First-principles data

With PBEsol, we obtain for a (11-20)-oriented surface of In5Te2Se2S [R3m] (4.2-Å-thick slab) a mean distance to the nearest neighbour of 2.745 Å, a distance between the film's outermost nuclei of 2.909 Å and a shortest distance between two atoms of 2.526 Å. With r2SCAN, we obtain for post-perovskite CaRuO3 a lattice constant a of 3.146 Å, a lattice constant b of 9.683 Å and a lattice constant c of 7.263 Å. Experiment gives CaRuO3 (Cmcm) a = 3.115, b = 9.827, c = 7.296 Å (powder XRD, on the paper's own axes). With LDA, we obtain for a (110)-oriented surface of V9Ir [C2/m] (7.9-Å-thick slab) a density of states within about 0.2 eV of the Fermi level of 1.368 states/eV per atom. With TASK, we obtain for a (100)-oriented surface of FePd2Cu [I4/mmm] (7.8-Å-thick slab) a work function of 4.0 eV. With r2SCAN+rVV10, we obtain for Zn substituting for Pd in NbPd2 [Immm] (1 in 18) a substitution energy of 0.3 eV. With HSE06, we obtain for Se at the S position (SeS) (next to 4 Cd and 2 Mg) in ordered Mg0.5Cd0.5S [Pmmn] (1 out of 16) a calculated widest gap near the Fermi level of 2.092 eV and a calculated gap between filled and empty levels of 2.092 eV. Calculations on a neutral Pd monovacancy (VPd) (next to 3 Ag, 3 Cu and 6 Pd) in Pd3AgCu2 [P-3m1] (54-atom host supercell, chemical potentials taken from the elemental phases) with PBEsol yield a defect formation energy of 1.7 eV. With r2SCAN+D3(BJ), we obtain for P at the S position (PS) (site 2 of 3) in TaSnS3Se [P3m1] (1 out of 12) a density of states within about 0.4 eV of the Fermi level of 0.370 states/eV per atom. With r2SCAN, we obtain for a (001)-oriented surface of IrPTe [P2_1/c] (9.1-Å-thick slab) (remark: doubtful: the gap is so narrow that the bands may be crossed or inverted) a calculated smallest direct gap of 0.119 eV. With PBEsol, we obtain for Ag at the Pt position (AgPt) (site 2 of 3) in Ti4CoPt3Si4 [Pm] (1 out of 6) a density of states within about 0.4 eV of the Fermi level of 0.546 states/eV per atom. With HSE06, we obtain for MgHf4In5 [P4/mmm] (remark: doubtful: it includes the strain energy of another functional's geometry) an energy of formation of -0.2 eV per atom. With r2SCAN, we obtain for Pt at the Au position (PtAu) (site 1 of 2) in AuCuSn2 [P-1] (1 out of 6) a lattice constant a of 4.245 Å, a lattice constant b of 5.267 Å, a lattice constant c of 11.21 Å, a mean distance from the doped site to its 8 nearest neighbours of 2.717 Å and a change in volume per atom of -1.152 %.